Within HSEsol, Cu2GaSe4V (space group I-4) (lattice fixed to that of Cu2GaAlSe4) is found to have a calculated bandgap energy of 1.68 eV. Within LDA (VWN), 2H-tungsten(IV) selenide (space group P63/mmc) (biaxially strained by -2.25% in the (0001) plane) is found to have a calculated bandgap energy of 0.85 eV. Measurements on unstrained WSe2 (P63/mmc) find a band gap of 1.2 eV (indirect). CNTa2 (space group Cm) was studied in MACE-MPA-0 (machine-learned potential), where its average volume per atom equals 11.3 Å³/atom. Within PET-OMat-S (machine-learned potential), ordered Al0.75Ga0.25N (space group Pm-3m) (under 8 GPa) is found to have an average volume per atom of 8.5 Å³/atom. Within PBEsol, CaAl2HfO6 (space group Imm2) is found to have a m_e* of 1.09 m₀. ordered Ba0.5Sr0.5TiO3 (space group Amm2) was studied in PBEsol, where its D_calc equals 5.625 g cm⁻³, its avg. NN distance r_NN equals 2.073 Å, its lattice parameter a equals 7.861 Å, its unit-cell edge length b equals 5.589 Å, its cell parameter along the c axis equals 5.599 Å and its Ti-site bond length averaged over the 6 nearest neighbours equals 1.976 Å. Within PBEsol, a two-dimensional crystal of Bi2SeTe2 (biaxial strain ε_∥ = +2.4%) is found to have an electron affinity (EA) of 4.96 eV. Within PBEsol, γ-tungstia (under uniaxial strain of +1% in the [010] direction) is found to have a first-shell W bond distance (max.) of 2.066 Å and a mean transverse strain ε_trans of -0.650 %. Within r²SCAN, orthorhombic zinc silicon nitride (biaxially strained by -0.5% in the (001) plane) is found to have a m_e* of 0.35 m₀. ordered Hf0.5Zr0.5GeO4 (space group Pmm2) was studied in PBE (remark: doubtful: it includes the strain energy of another functional's geometry), where its ΔE_f equals -2.15 eV atom⁻¹. Within PBEsol, AuNiPdSn (space group P3m1) (+1.2% biaxial strain in the (11-20) plane) is found to have a lattice parameter a of 4.004 Å, a cell parameter along the c axis of 5.195 Å, a D_calc of 11.26 g cm⁻³, an avg. NN distance r_NN of 2.513 Å, a minimum first-shell coordination distance d_min of Ni of 2.491 Å and a first-shell Ni bond distance (max.) of 2.636 Å. Within PBEsol, MgNi4Si (space group P-6m2) is found to have a DOS near E_F (about ±0.2 eV) of 0.596 states/eV per atom. PbSc2Te4 (space group R-3m) was studied in rVV10, where its ΔE_f equals -0.90 eV atom⁻¹. Within MACE-MPA-0 (machine-learned potential), AsSbSi2Te5 (space group P3m1) (P3m1 ordering, 40% unlike pairs) (remark: doubtful: it includes the strain energy of another functional's geometry) is found to have an E_rel (reference: P3m1 ordering, 20% unlike pairs) of -7.264 meV atom⁻¹. CPb3 (space group P-4m2) was studied in PBE, where its lowest zone-center optical phonon frequency (negative if imaginary) equals 26.39 cm⁻¹. InKSe2 (space group I-42d) was studied in PET-OMat-S+D3(BJ) (machine-learned potential), where its average volume per atom equals 31.8 Å³/atom. In the lab, InKSe2 (C2/c) shows a volume of 31.17 Å³/atom (diffraction).